First-principles data

Q: What does HSE03 give for monoclinic InTaO4 [P2/c, #13] (with the lattice vectors of GdTaO4)?
A: The calculated minimum direct energy gap is 4.217 eV.

Task: estimate the TPSS result for cubic Pb2ZrTiO6 [Fm-3m, #225].
Answer: calculated minimum direct energy gap 2.510 eV

Q: What does HSE06@PBE give for Ba2HfPbO6 [P4/mmm] (-0.75% biaxial strain in the (001) plane)?
A: The calculated minimum direct energy gap is 2.294 eV.

Q: What does B3PW91 give for hexagonal SrO [P63/mmc, #194] (with the lattice vectors of BaO)?
A: The calculated minimum direct energy gap is 3.987 eV.
Experiment gives unstrained SrO (phase not stated) a smallest direct gap of 5.79 eV (2 K, at X).

Task: estimate the hybrid DFT (HSE06) result for orthorhombic PbTiO4 [Cmmm, #65] (biaxially strained by +2.4% in the (001) plane).
Answer: calculated minimum direct energy gap 2.229 eV

Q: What does AM05 give for GaInN2 [C2/m]?
A: The calculated minimum direct energy gap is 0.365 eV.
As measured, In0.5Ga0.5N (alloy, wurtzite, P63mc) has a band gap of 1.75 eV (film, 295 K, optical absorption).

Q: What does PBE0@PBE give for monoclinic In2GaAl3N6 [Cm, #8]?
A: The calculated minimum direct energy gap is 3.262 eV.

Task: estimate the PBE+SOC result for tetragonal BaTiO3 [P4mm] (+5.4% shear strain between [110] and [001]) (remark: doubtful: the cells may differ in a second way, such as a distortion that only some of them made, so their differences needn't come from the stated change).
Answer: calculated minimum direct energy gap 2.522 eV
Experiment gives unstrained BaTiO3 (tetragonal, P4mm) a smallest direct gap of 3.05 eV (single crystal, 298 K, from k^2 extrapolation, optical absorption edge).

Task: estimate the HSE06@PBE result for PbSrZr2O6 [P4/mmm].
Answer: calculated minimum direct energy gap 4.508 eV

Task: estimate the GW (G0W0 from PBEsol) result for monoclinic SrC2.
Answer: calculated minimum direct energy gap 4.339 eV

Task: estimate the hybrid DFT (HSE06) result for BaSrTi2O6 [Pmm2] (+2.4% uniaxial strain along [001]).
Answer: calculated minimum direct energy gap 3.836 eV
Measurements on BaSrTi2O6 (alloy, Pm-3m) find a smallest direct gap of 3.96 eV (film, optical transmittance).

Q: What does HSE06@PBE give for monoclinic Mg2Cd2Se3Te [Cm, #8] (biaxially strained by +2.4% in the (001) plane)?
A: The calculated minimum direct energy gap is 1.750 eV.

Q: What does DFT (r2SCAN) give for cubic GeTe [Fm-3m, #225] (remark: doubtful: the gap is so narrow that the bands may be crossed or inverted)?
A: The calculated minimum direct energy gap is 0.046 eV.

Task: estimate the WC result for tetragonal CdZnS2 [P-4m2, #115].
Answer: calculated minimum direct energy gap 1.441 eV

Task: estimate the HSE06@PBE result for NaBiZr2O6 [R3] (-1% biaxial strain in the (10-10) plane).
Answer: calculated minimum direct energy gap 4.405 eV

Task: estimate the GW (G0W0 from LDA) result for cubic KF [Fm-3m, #225] (+2.4% biaxial strain parallel to (001), zero out-of-plane strain).
Answer: calculated minimum direct energy gap 9.924 eV
Experiment gives unstrained KF (rock salt, Fm-3m) a band gap of 10.8 eV (mostly low-temperature values).

Task: estimate the PBE0+D3(BJ)-ATM result for GeSe2O6 [P21/c] (on the lattice of TiSe2O6).
Answer: calculated minimum direct energy gap 5.064 eV
Measurements on unstrained GeSe2O6 (P21/c) find a band gap of 5.27 eV (powder, optical diffuse reflectance).

Task: estimate the DFT-PBEsol result for rhombohedral Mg6Sb3As [R-3m, #166] (external pressure of 4 GPa) (remark: doubtful: the gap is so narrow that the bands may be crossed or inverted).
Answer: calculated minimum direct energy gap 0.199 eV

Q: What does hybrid DFT (HSE06) give for hexagonal AlBP2 [P-6m2, #187]?
A: The calculated minimum direct energy gap is 0.646 eV.

Task: estimate the HSEsol result for orthorhombic LiCuBr2 [Pmn21, #31] (with the lattice vectors of LiCuCl2).
Answer: calculated minimum direct energy gap 3.026 eV

Task: estimate the WC result for h-ScN [P63/mmc, #194] (ε_[0001] = -1%, uniaxial).
Answer: calculated minimum direct energy gap 1.062 eV
As measured, unstrained ScN (rock-salt, Fm-3m) has a smallest direct gap of 2.1 eV.

Task: estimate the HSE06@PBE result for rhombohedral NaLiTa2O6 [R3, #146] (ε_[11-20] = -4.5%, uniaxial).
Answer: calculated minimum direct energy gap 5.183 eV

Q: What does DFT-PBE give for In3Ga2P4As [R3m]?
A: The calculated minimum direct energy gap is 0.330 eV.

Q: What does PW91 give for CsYTi2O6 [P4/mmm]?
A: The calculated minimum direct energy gap is 1.755 eV.

Task: estimate the HSE03 result for orthorhombic Cd4PTe2Br [Pmm2, #25] (ε_[100] = +0.8%, uniaxial).
Answer: calculated minimum direct energy gap 0.913 eV

Q: What does HSE06@PBE give for clinoenstatite (MgSiO3) ([010], [001] shear strain component = +2.25%)?
A: The calculated minimum direct energy gap is 6.490 eV.
Experiment gives unstrained MgSiO3 (enstatite, Pbca) a band gap of 8.8 eV (300 K, normal-incidence specular reflectance).

Task: estimate the PBE0 result for cubic KBaTiBiO6 [F-43m, #216] (external pressure of 12 GPa).
Answer: calculated minimum direct energy gap 3.229 eV

Q: What does DFT (r2SCAN) give for orthorhombic Na2Ge2Se5 [Cmcm, #63] (ε_[010] = -0.8%, uniaxial)?
A: The calculated minimum direct energy gap is 1.959 eV.

Task: estimate the GW (G0W0 from PBE) result for monoclinic AlB3N4 [Pm, #6] ([100], [010] shear strain component = +5.4%).
Answer: calculated minimum direct energy gap 4.774 eV

Task: estimate the hybrid DFT (HSE06) result for monoclinic ScInGa2N4 [Pm, #6].
Answer: calculated minimum direct energy gap 2.561 eV

Q: What does r²SCAN+D4 give for wurtzite MgO [P63mc] (+5.4% shear strain between [1-100] and [0001])?
A: The calculated minimum direct energy gap is 4.200 eV.
In experiments on unstrained MgO (NaCl type, Fm-3m), the band gap is 8.0 eV.

Q: What does GW (G0W0 from PBE) give for trigonal K2NaCl3 [P-3m1, #164] (biaxially strained by -1.2% in the (0001) plane)?
A: The calculated minimum direct energy gap is 7.912 eV.